{"compound": "GaLaSrO4", "space_group": "I4mm, No. 107", "method": "PBEsol", "remark": "without LO-TO splitting", "highest-frequency Γ mode without LO–TO splitting [cm-1]": 649, "lab value": "GaLaSrO4 (alloy, I4/mmm): highest zone-centre phonon 663.2 cm⁻¹ (300 K, infrared reflectance fit)"}
{"compound": "CoCdBr4", "system": "atomically thin sheet, strained +1% along both in-plane axes", "method": "r2SCAN", "net magnetic moment μ [Bohr magnetons per atom]": 0.50}